We ran HSEsol on CHf2Se MAX phase and found that its calculated VBM–CBM gap is 0.00 eV.
When a (010)-oriented surface of Ag3F2S in Immm, No. 71 (4.9 Å film) is calculated with HSE06, the density of electronic states g(E) within roughly 0.2 eV on either side of the Fermi level is 0.198 states/eV per atom.
We ran HSE06 on Ru substituting for Rh in V2WRh in P4/mmm (1 in 8) and found that its density of electronic states g(E) within roughly 0.4 eV on either side of the Fermi level is 0.771 states/eV per atom.
When hexagonal OZr is calculated with SCAN+rVV10, the volume is 12.8 Å³/atom. In the lab, OZr (Fm-3m) shows a volume of 12.33 Å³/atom (diffraction).
When a (110)-oriented surface of BiCaPd in F-43m, No. 216 (7.1 Å film) is calculated with MS-PBEl, the electron work function is 3.51 eV.
When PdRuSb in F-43m, No. 216 is calculated with MS-B86bl, the volume is 18.3 Å³/atom.
We ran HSE03 on ThFe2Ge2 in I4/mmm and found that its density of electronic states g(E) within roughly 0.2 eV on either side of the Fermi level is 0.472 states/eV per atom.
We ran TASK on CuMgSb in Cmc21, No. 36 and found that its density of electronic states g(E) within roughly 0.4 eV on either side of the Fermi level is 0.041 states/eV per atom.
When BaAs3 in P21/c is calculated with HSE06, the calculated VBM–CBM gap is 1.59 eV.
When a (11-20)-oriented surface of PSr2 in R-3m, No. 166 (6.7 Å film) is calculated with PBEsol, the electron work function is 2.51 eV.
We ran PET-MAD-S 1.6 (machine-learned potential) on a neutral missing Al atom in AlBa2Te4 in P21/m, No. 11 (28-atom cell, from the pure elements) and found that its formation energy E_f is 3.11 eV.
When a (100)-oriented surface of Ge2IrTi2 in P4/mnc, No. 128 (12.8 Å film) is calculated with r2SCAN+SOC (remark: doubtful: it includes the strain energy of another functional's geometry), the E_surf is 1.55 J/m2.
When a substitutional Sn impurity at the In site (site 3 of 4) in In9LaY2 in P4/mmm, No. 123 (1 in 18) is calculated with HSE06 (remark: doubtful: it includes the strain energy of another functional's geometry), the substitution energy E_sub is 0.09 eV.
We ran HSE06 on a (11-20)-oriented surface of BaLi2Sb2Sr in P-3m1, No. 164 (7.2 Å film) and found that its E_vac − E_CBM is 2.55 eV.
We ran vdW-DF-cx on a substitutional Pb impurity at the Y site (site 1 of 2) in cubic O3Y2 (1 in 16) (remark: doubtful: it includes the strain energy of another functional's geometry) and found that its substitution energy E_sub is 7.54 eV.
When a (110)-oriented surface of CoFe7 in Fmmm, No. 69 (5.9 Å film) is calculated with r²SCAN, the density of electronic states g(E) within roughly 0.2 eV on either side of the Fermi level is 0.883 states/eV per atom, the DOS spin polarization near EF is -65.15 % and the maximum local spin moment is 3.065 Bohr magnetons.